Simulation summary

We ran PBEsol on a two-dimensional crystal of MnCl2 (manganese chloride) (with the lattice vectors of MgCl2) and found that its calculated E_g is 1.6 eV.
When SrH4O3 in Pmc21 is calculated with PBE+D3(BJ), the average volume per atom is 9 Å³/atom.
Experimentally, CaMn2Sb2 (P-3m1) has an ordered moment of 2.8 μB (trigonal CaAl2Si2-type, for Mn, neutron diffraction). We ran HSE06 on CaMn2Sb2 (calcium manganese antimonide) in P-3m1 and found that its calculated minimum direct band gap is 1.934 eV and its maximum local spin moment is 4.353 μ_B.
When TiMoNi2Si2 in Pmc21 is calculated with LDA (remark: doubtful: it includes the strain energy of another functional's geometry), the E_form is -0.8 eV/atom.
We ran rev-vdW-DF2 on WMoO6 (tungsten molybdenum oxide) in Pm (biaxial ε_∥ = +1%, (001) plane) and found that its lattice parameter a is 3.880 angstrom, its b is 3.777 angstrom, its c lattice constant is 7.190 angstrom, its crystallographic density D_x is 6.099 g/cc, its average distance from each atom to its closest neighbor is 1.790 angstrom and its shortest Mo–neighbor distance in the first coordination shell is 1.678 angstrom.
When PtNi3SiGe3 in Pm is calculated with PBEsol, the E_form is -0.5 eV/atom.
When a two-dimensional crystal of InS (indium sulfide) is calculated with HSE06@PBE, the electron affinity is 4.1 eV.
When MoN (molybdenum nitride) in P63/mmc (biaxial ε_∥ = -1.6%, (0001) plane) is calculated with r2SCAN, the out-of-plane strain normal to (0001) is 0.910 %.
When Ti2MoNbRu4 intermetallic in Pmmm is calculated with r2SCAN, the average volume per atom is 15 Å³/atom.
We ran PBE on CoAuAs2S2 in P21 (biaxial ε_∥ = +3%, (010) plane) and found that its N(E) within ~0.4 eV of E_F is 0.551 states/eV per atom, its strain-induced change in total energy is 16.59 meV/atom and its ⟨σ_∥⟩ (tension positive) is 4.857 GPa.
As measured, AlN (P63mc) has a volume of 10.43 Å³/atom (diffraction). When zinc-blende AlN is calculated with PBE, the average volume per atom is 11 Å³/atom.
We ran PBEsol on HfZrSn2O8 (hafnium zirconium tin oxide) in P2 and found that its CBM effective mass is 0.40 mₑ.
We ran LDA on Ta2Nb3C5 (tantalum niobium carbide) in C2/m (with the lattice vectors of Ta2Nb3N5) and found that its N(E) within ~0.2 eV of E_F is 0.328 states/eV per atom.
When CdCl2-type NiCl2 in R-3m (-4.5% biaxial strain in the (0001) plane, other dimensions held) is calculated with LDA, the lowest zone-center optical phonon frequency (negative if imaginary) is 194.9 cm⁻¹.
In experiments on BP (diamond-like, F-43m), the bulk modulus is 174 GPa. We ran PET-OMAD-S (machine-learned potential) on wurtzite BP and found that its bulk modulus B_0 is 162 GPa.
We ran PET-OMat-S (machine-learned potential) on MnCo2 in Fd-3m and found that its bulk modulus B_0 is 157 GPa.
Experiment gives GaP (F-43m) a volume of 20.24 Å³/atom (diffraction). When 2H-GaP is calculated with GFN1-xTB (tight binding), the average volume per atom is 23 Å³/atom.
We ran PBE on Ti2CO in R-3m (with the lattice vectors of Hf2CO) and found that its average distance from each atom to its closest neighbor is 2.263 angstrom and its average Ti-site bond length (6 nearest neighbors) is 2.317 angstrom.
We ran LDA on NaLaO2 (sodium lanthanum oxide) in R-3m and found that its crystallographic density D_x is 5.272 g/cc, its average distance from each atom to its closest neighbor is 2.447 angstrom, its lattice parameter a is 3.620 angstrom, its c lattice constant is 16.14 angstrom and its average Na-site bond length (6 nearest neighbors) is 2.574 angstrom.
We ran r2SCAN on In2AlGaSb3As in Amm2 (remark: doubtful: the gap is so narrow that the bands may be inverted) and found that its hole effective mass m_h* harmonically averaged over directions is 0.068 mₑ.
We ran MACE-MPA-0 (machine-learned potential) on Fe3IrPt3Ni intermetallic in P2/m and found that its E_form is -0.1 eV/atom.
We ran LDA on Sr2AlNbO6 (strontium aluminum niobium oxide) in P4/mmm and found that its CBM effective mass is 0.39 mₑ.
We ran PET-OMat-S (machine-learned potential) on MgAl2PbO6 (magnesium aluminum lead oxide) in P4/mmm (under 1.5 GPa pressure) and found that its average volume per atom is 11 Å³/atom.
When NiCoIn intermetallic in P63/mmc is calculated with WC, the N(E) within ~0.2 eV of E_F is 1.281 states/eV per atom, the spin polarisation of the electronic states near the Fermi level is -47.89 % and the maximum local spin moment is 0.778 μ_B.